compound & space group & case & method & remark & result & measured \\
\hline
Gd3 O1 Zr1 & P$\bar{4}$m2, no. 115 & - & r2SCAN & - & mean atomic volume 23.6 Å^3/atom & - \\
As1 In5 N2 P1 Sb1 & Cm, no. 8 & - & WC & doubtful: it includes the strain energy of another functional's geometry & formation enthalpy 0.01 eV atom⁻¹ & - \\
Au1 In3 Zr4 & P4/mmm, no. 123 & - & PBEsol & - & density of states within about 0.2 eV of the Fermi energy 0.629 states/eV per atom; G$_{H}$ 53.83 GPa; E$_{VRH}$ 139.2 GPa; second-order elastic constant C$_{11}$ 166.6 GPa; second-order elastic constant C$_{12}$ 73.49 GPa; second-order elastic constant C$_{13}$ 92.35 GPa & - \\
BiTaO$_{4}$ (bismuth tantalate) & I4$_{1}$/a, no. 88 & - & GAM & - & mean atomic volume 14.2 Å^3/atom & BiTaO4 (Pnna): volume 13.72 Å³/atom (diffraction) \\
Au3 Bi2 K1 Rb2 & R$\bar{3}$m, no. 166 & at 3 gigapascals & vdW-DF-cx & - & calculated electronic band gap 0.73 eV & - \\
In2Si2S3O3 & P1 & -1% uniaxial strain along [001] & r2SCAN & - & lowest Γ-point phonon frequency excluding acoustic modes (imaginary reported as negative) 62.17 cm^-1 & - \\
Bi1 F6 Hg1 Li1 & P3, no. 143 & - & PBEsol & - & second-order elastic constant C$_{13}$ 58.21 GPa; second-order elastic constant C$_{33}$ 125.4 GPa; second-order elastic constant C$_{44}$ 34.97 GPa; ν (Hill average) 0.331; longitudinal wave speed c$_{L}$ in a polycrystal 3.666 km s⁻¹; shear sound speed (polycrystalline) 1.842 km s⁻¹ & - \\
Ga1 N4 Sc2 Y1 & Pm, no. 6 & - & r2SCAN & without LO-TO splitting & highest optical phonon frequency at Γ 666 cm^-1 & - \\
Al2 As1 In2 N3 & Cmm2, no. 35 & - & MS1 & - & calculated electronic band gap 0.00 eV & - \\
ordered IrGa$_{0.5}$Al$_{0.5}$ & P4/mmm, no. 123 & - & LDA & - & density of states within about 0.2 eV of the Fermi energy 0.397 states/eV per atom; Fermi-surface average of v$_{F}$ 3.423 10⁵ m/s; G$_{H}$ 68.35 GPa; E$_{VRH}$ 188.7 GPa; second-order elastic constant C$_{11}$ 306.5 GPa; second-order elastic constant C$_{12}$ 241.9 GPa & - \\
In1 O1 Sn3 & Pm$\bar{3}$m, no. 221 & +1% (001) biaxial strain & PBEsol & without LO-TO splitting & highest optical phonon frequency at Γ 90 cm^-1 & - \\
Br1 F1 I1 La1 & R3m, no. 160 & - & PET-MAD-S 1.6+D3(BJ) (machine-learned potential) & - & mean atomic volume 28.9 Å^3/atom & - \\
LaTaNi2Ge2 & P-3m1 & - & PBEsol & - & density of states within about 0.2 eV of the Fermi energy 0.741 states/eV per atom; G$_{H}$ 64.52 GPa; E$_{VRH}$ 166.2 GPa; second-order elastic constant C$_{11}$ 249.0 GPa; second-order elastic constant C$_{12}$ 97.57 GPa; second-order elastic constant C$_{13}$ 84.14 GPa & - \\
HfRhP & F-43m & - & r2SCAN & doubtful & static dielectric constant 19.6 & - \\
Co1 Mn1 Ni3 & Cm, no. 8 & - & r2SCAN & - & density of states within about 0.4 eV of the Fermi energy 0.933 states/eV per atom; spin polarization near E$_{F}$ -65.33 %; highest zone-center phonon frequency of the computed cell 399.4 cm^-1; largest single-site spin moment (m$_{max}$) 3.535 μB & - \\
GdGaO$_{3}$ (gadolinium orthogallate) & R3c, no. 161 & - & HSE06 & - & calculated electronic band gap 5.59 eV & - \\
NaBiF4 & P4/mmm, No. 123 & - & SCAN & - & mean atomic volume 14.0 Å^3/atom & - \\
Al1 As2 B4 Sb3 & Imm2, no. 44 & - & r2SCAN & - & lowest Γ-point phonon frequency excluding acoustic modes (imaginary reported as negative) 59.95 cm^-1 & - \\
As2 P1 S3 Sc6 & C2/m, no. 12 & - & HSE06 & - & formation enthalpy -1.87 eV atom⁻¹ & - \\
Cl4 Na2 Pb1 & Cmmm, no. 65 & - & HSE06 & - & calculated E$_{g}$ (direct) 4.843 eV & - \\
F2 Hf1 O3 Sr2 & P4/nmm, no. 129 & - & PBEsol & - & effective mass of electrons 0.50 m0 & - \\
Nb1 Pt2 S1 Se5 & P3m1, no. 156 & - & MS0 & - & calculated electronic band gap 0.00 eV & - \\
wurtzite silicon carbide & - & applied [1$\bar{1}$00]–[0001] shear of +1.5% & PBEsol & without LO-TO splitting & highest optical phonon frequency at Γ 826 cm^-1 & unstrained SiC (3C (zinc blende), F-43m): highest zone-centre phonon 797.5 cm⁻¹ (292 K, FTIR reflectance) \\
BaSi$_{2}$ (barium disilicide) & P6/mmm, no. 191 & - & M06-SX & - & mean atomic volume 24.7 Å^3/atom & volume 26.87 Å³/atom (diffraction) \\